Sn<sub>2</sub>BiNbO<sub>6</sub> [Pmm2], in the unit cell of Pb<sub>2</sub>BiNbO<sub>6</sub>
functional: rVV10
mean distance to the nearest neighbour: 2.078 Å
mean distance from the Sn site to its 6 nearest neighbours: 2.584 Å

InS [C2/m], +3% biaxial strain in the (010) plane
functional: DFT-LDA
volume: 23.1 Å³/atom
lab value: unstrained InS (Pnnm): volume 23.29 Å³/atom (diffraction)

Nb<sub>2</sub>RuCu [P4/mmm], uniaxial strain ∥ [001]: -1%
functional: PET-OMat-S (machine-learned potential)
volume: 15.7 Å³/atom

TiF<sub>2</sub>Cl<sub>2</sub> [Cmmm], (010) in-plane biaxial strain of +0.5%
functional: rev-vdW-DF2
remark: doubtful
hole mass (harmonic mean over directions): 1.508 m_e

NbMo3C2N2 [P3m1], +2.4% biaxial strain in the (0001) plane
functional: GGA-PBE
density of states within about 0.2 eV of the Fermi level: 0.303 states/eV per atom
energy relative to the unstrained cell: 23.97 meV/atom
mean in-plane stress, positive in tension: 14.55 GPa

InGaPSb [Pmm2], (010) in-plane biaxial strain of +0.8%
functional: GGA-PBEsol
longest distance from Sb to its first shell of neighbours: 2.773 Å
strain normal to the (010) plane: -0.485 %

In<sub>4</sub>S<sub>3</sub>Se<sub>3</sub> [R32], (10-10) in-plane biaxial strain of -1.2%
functional: PET-MAD-S 1.6 (machine-learned potential)
lowest optical phonon at the zone centre (negative if imaginary): 53.65 cm⁻¹

DyCoGe [Pnma]
functional: GGA-PBE
formation energy: -0.66 eV/atom

potassium tetrafluorogallate [I-4m2]
functional: PET-MAD-S 1.6+D3(BJ) (machine-learned potential)
bulk modulus: 31 GPa

BaCd<sub>2</sub>Sb<sub>2</sub> [P-3m1]
functional: GGA-PBE
shear modulus (Hill average): 14.67 GPa
Young's modulus (Hill average): 39.37 GPa
elastic constant C11: 75.20 GPa
elastic constant C12: 26.52 GPa
elastic constant C13: 25.96 GPa
elastic constant C33: 66.85 GPa

TiTaC2 [P2/m], +1.5% uniaxial strain along [001]
functional: GGA-PBEsol
volume: 10.5 Å³/atom

indium monotelluride [I4/mcm], (001) in-plane biaxial strain of +3%
functional: GGA-PBEsol
energy relative to the unstrained cell: 7.740 meV/atom
mean in-plane stress, positive in tension: 1.277 GPa

ZrSiC2 [P63mc]
functional: SCAN
remark: doubtful: it includes the strain energy of another functional's geometry
formation energy: -0.11 eV/atom

HfTi<sub>2</sub>IrSi<sub>4</sub> [Pm]
functional: r²SCAN
formation energy: -0.65 eV/atom

bcc antimony
functional: r²SCAN
density of states within about 0.2 eV of the Fermi level: 0.589 states/eV per atom
mean Fermi velocity: 14.77 10⁵ m/s
shear modulus (Hill average): 23.79 GPa
Young's modulus (Hill average): 63.53 GPa
Poisson's ratio (Hill average): 0.336
longitudinal speed of sound in a polycrystal: 3.572 km/s
lab value: Sb (R-3m): Young's modulus 77.9 GPa (as-cast), Poisson's ratio 0.251, longitudinal speed of sound 3.4 km/s (solid, probably near melting point); Sb (trigonal, R-3m): shear modulus 20 GPa

Al<sub>2</sub>B<sub>3</sub>N<sub>4</sub>P [Imm2]
functional: PW91
remark: doubtful: it includes the strain energy of another functional's geometry
formation energy: -0.79 eV/atom

PdTiMoSe<sub>6</sub>, 2D sheet, in-plane ε<sub>xx</sub> = ε<sub>yy</sub> = -1.2%
functional: GGA-PBE
remark: doubtful
density of states within about 0.2 eV of the Fermi level: 0.179 states/eV per atom

Sn3SiO8 [C2]
functional: SevenNet-l3i5 (machine-learned potential)
formation energy: -1.75 eV/atom

Co<sub>3</sub>Pt<sub>3</sub>Ni<sub>2</sub> [Pmm2]
functional: EAM (force field)
volume: 12.2 Å³/atom

BaAl<sub>2</sub>ZrO<sub>6</sub> [P4/mmm]
functional: GGA-PBEsol
volume: 10.5 Å³/atom

AlB<sub>3</sub>N<sub>4</sub> [P-4m2]
functional: PBE0@PBE
theoretical smallest direct gap: 5.532 eV

CoNiSi2 [P21], +2% uniaxial strain along [001]
functional: DFT-LDA
density of states within about 0.2 eV of the Fermi level: 0.411 states/eV per atom

WMoN<sub>2</sub> [Pmma]
functional: PET-OMat-S (machine-learned potential)
remark: without LO-TO splitting
highest zone-center phonon: 603 cm-1

aluminum antimonide [F-43m], (111) in-plane biaxial strain of +1%
functional: GGA-PBE
hole mass (harmonic mean over directions): 0.164 m_e
energy relative to the unstrained cell: 2.046 meV/atom
mean in-plane stress, positive in tension: 1.072 GPa
lab value: unstrained AlSb (F-43m): hole mass 0.39 m_e

ScGaO<sub>3</sub> [P6<sub>3</sub>/mmc], uniaxial strain ∥ [0001]: +2%
functional: GGA-PBE
theoretical smallest direct gap: 2.527 eV

SrEuAl<sub>8</sub> [Cmmm]
functional: GGA-PBE
volume: 21.8 Å³/atom

Nb<sub>2</sub>AsP<sub>3</sub> [Cm], uniaxial strain ∥ [001]: -0.75%
functional: MACE-MPA-0 (machine-learned potential)
volume: 16.4 Å³/atom

AlB2-type molybdenum diboride
functional: r²SCAN
formation energy: -0.27 eV/atom
lab value: formation enthalpy -96.2 kJ/mol, or -0.332 eV/atom (hexagonal, 298 K)

Sc3TiO6 [P-62m], on the lattice of Y3TiO6
functional: r²SCAN
mean distance to the nearest neighbour: 2.062 Å
mean distance from the Sc site to its 5 nearest neighbours: 2.247 Å

InB<sub>7</sub>N<sub>8</sub> [Cmm2], under 2 GPa
functional: rev-vdW-DF2
lattice constant a: 5.319 Å
lattice constant b: 12.26 Å
lattice constant c: 4.574 Å
density: 3.369 g/cm³
mean distance to the nearest neighbour: 1.492 Å
shortest distance from In to its first shell of neighbours: 1.863 Å

MgCu<sub>2</sub>N<sub>2</sub> [P-3m1]
functional: PBE+D3
density of states within about 0.2 eV of the Fermi level: 0.675 states/eV per atom

TaNb3N4 [Pmm2]
functional: GGA-PBEsol
volume: 10.6 Å³/atom